Calculations on rock-salt ZnO (space group Fm-3m) with PET-MAD-S 1.6+D3(BJ) (machine-learned potential) (remark: without LO-TO splitting) yield a top optical phonon of 270 cm-1. As measured, ZnO (P63mc) has a highest zone-centre phonon of 551.7 cm⁻¹ (single crystal, 10 K, inelastic neutron scattering).
With LDA, we obtain for NbMoSe2Te2 (space group P-6m2) a volume of 22.0 Å³/atom.
With GW (G0W0@PBE), we obtain for ordered CuGa0.5Al0.5O2 (space group P2/m) a calculated smallest direct gap of 2.658 eV.
Calculations on lonsdaleite germanium (ε_biax = +2.4% in the (0001) plane) with Tersoff (force field) yield an energy relative to the unstrained cell of 14.25 meV/atom and a mean in-plane stress, positive in tension of 4.030 GPa.